Computed values

GaTe, freestanding sheet, +1% biaxial strain in its plane | PBEsol | E(ε) − E(0) 1.387 meV per atom | average in-plane stress (tensile positive) 0.728 N/m
MoW4V3Zr2 (No. 35) | rev-vdW-DF2 | E_f 0.0 eV per atom
V2OSeI2 (No. 99) | SevenNet-0 (machine-learned potential) (remark: without LO-TO splitting) | top zone-centre optical mode 261 cm⁻¹
L10 FeNi (No. 123), +1.5% biaxial strain in the (100) plane | r²SCAN | net spin moment 1.7 Bohr magnetons per atom; vs expt.: unstrained Fe0.5Ni0.5 (alloy, Fm-3m): saturation moment per atom = 1.56 μB (single crystal, 300 K, disordered, volume magnetization)
ordered In0.5Ga0.5P0.5Sb0.5 (No. 156) | MACE-MPA-0+D3(BJ) (machine-learned potential) | volume per atom 27 Å3/atom
PbRuBa2O6 (No. 123) | PBEsol | E_f -1.8 eV per atom
Ga2Ca (No. 191) | PBE | electronic density of states at the Fermi level N(E_F) 0.422 states/eV per atom | Fermi velocity averaged over the Fermi surface 7.323 10⁵ m/s
ordered Ba0.5Sr0.5TiO3 (No. 107), -1% biaxial strain in the (100) plane | PET-OMat-S (machine-learned potential) | volume per atom 13 Å3/atom
MgFeO3 (R-3) | r²SCAN | net spin moment 0.4 Bohr magnetons per atom
GaAlO3 (R3), +0.75% biaxial strain in the (0001) plane | PBE | cell length a 5.033 Å | unit-cell edge length c 13.60 Å | density 4.835 g/cm3 | mean nearest-neighbour (NN) spacing 1.907 Å | shortest O nearest-neighbour distance 1.875 Å | distance from oxygen to the furthest atom in its first coordination sphere 2.220 Å
AlWTi (No. 187) | PBEsol | electronic density of states at the Fermi level N(E_F) 0.456 states/eV per atom | Fermi velocity averaged over the Fermi surface 5.019 10⁵ m/s
ZnPtCd2 (No. 123), -2.4% biaxial strain in the (001) plane | PBEsol (remark: doubtful) | E(ε) − E(0) 7.794 meV per atom
ordered W0.5Mo0.5Te2, freestanding sheet | HSE06@PBE | electron affinity (EA) 3.2 eV
SnK2Br3I3 (No. 42) | HSEsol | calculated E_g^dir 1.197 eV
ordered In0.5Al0.5P (No. 156) | GFN1-xTB (tight binding) | Hill shear modulus 28.95 GPa | Hill-averaged Young's modulus 76.12 GPa | stiffness matrix element C11 110.2 GPa | stiffness matrix element C12 51.14 GPa | stiffness matrix element C13 39.63 GPa | stiffness matrix element C33 136.7 GPa
GaN (No. 194) | GLLB-SC | calculated E_g 3.0 eV; vs expt.: GaN (wurtzite, P63mc): band gap = 3.39 eV (298 K)
GaAl3N4 (P3m1), -1.5% biaxial strain in the (0001) plane, other dimensions held | HSE06@PBE | calculated E_g^dir 4.889 eV; vs expt.: Al0.75Ga0.25N (alloy, wurtzite, P63mc): band gap = 5.25 eV (film, 300 K, deep-UV photoluminescence)
ordered Al0.25Ga0.75As (No. 9) | LDA | density 4.981 g/cm3 | mean nearest-neighbour (NN) spacing 2.435 Å | cell length a 7.939 Å | cell length b 13.76 Å | unit-cell edge length c 7.653 Å | β angle of the conventional unit cell 121.2 °
CuAu-ordered Ga2PAs (P-4m2), -1.6% biaxial strain in the (001) plane | GFN1-xTB (tight binding) | volume per atom 23 Å3/atom
AgInAsCl (P3m1), -1% biaxial strain in the (0001) plane | HSE06@PBE | calculated E_g 1.0 eV
Pd2Si (No. 225), +0.5% biaxial strain in the (001) plane | PET-OMat-S (machine-learned potential) | volume per atom 16 Å3/atom; vs expt.: unstrained Pd2Si (P-62m): volume = 13.94 Å³/atom (diffraction)
fcc Pd | PBE | B_0 170 GPa; vs expt.: bulk modulus = 195 GPa
AlB5N6 (Amm2) | r²SCAN (remark: doubtful: it includes the strain energy of another functional's geometry) | E_f -1.2 eV per atom
C15 Al2La | PBE | lowest zone-center optical phonon frequency (negative if imaginary) 104.8 cm⁻¹
ordered Mg2Sn0.5Si0.5O4 (No. 10), at 3 GPa | SevenNet-0 (machine-learned potential) | volume per atom 10 Å3/atom
Hf2ScKO6 (No. 123) | r²SCAN | E_f -3.2 eV per atom
ordered Ge0.5Si2.5N4 (No. 6), -3.6% biaxial strain in the (001) plane | GFN1-xTB (tight binding) | directional harmonic mean hole mass ⟨1/m_h*⟩⁻¹ 2.211 m_0 | E(ε) − E(0) 31.22 meV per atom | average in-plane normal stress (+ tensile, − compressive) -12.35 GPa
SnHgN2 (No. 160) | PET-MAD-S 1.6 (machine-learned potential) | B_0 104 GPa
t-Te, at 1 GPa | PBE+D4 | volume per atom 32 Å3/atom; vs expt.: Te (P3121) at ambient pressure: volume = 33.99 Å³/atom (diffraction)
ordered InSbS1.5Te1.5, freestanding sheet | HSEsol (remark: doubtful: the k-points may have missed a band edge, or a crossing of bands) | calculated E_g 0.6 eV
GaBAsBi (No. 160) | r²SCAN (remark: doubtful: it includes the strain energy of another functional's geometry) | E_f 0.2 eV per atom
fluorite-type CoSi2 (Fm-3m) | PW91 | electronic DOS in a window of about ±0.2 eV centered on the Fermi energy 0.354 states/eV per atom | Fermi velocity averaged over the Fermi surface 7.299 10⁵ m/s